Computed values

When HfSnS$_{4}$ (space group Cmmm, orthorhombic) (at 0.5 GPa) is calculated with DFT (PBE), the V/N is 23 A^3/atom.
When AuCu3-type YPt$_{3}$ is calculated with DFT-LDA, the V/N is 16 A^3/atom. When it is measured, the volume is 16.84 Å³/atom (diffraction).
We ran PET-OMat-S+D3(BJ) (machine-learned potential) on Sc$_{2}$YInN$_{4}$ (space group Pmm2, orthorhombic) and found that its V/N is 12 A^3/atom.
We ran GFN1-xTB (tight binding) on SnSi3 (space group P-3m1) and found that its V/N is 24 A^3/atom.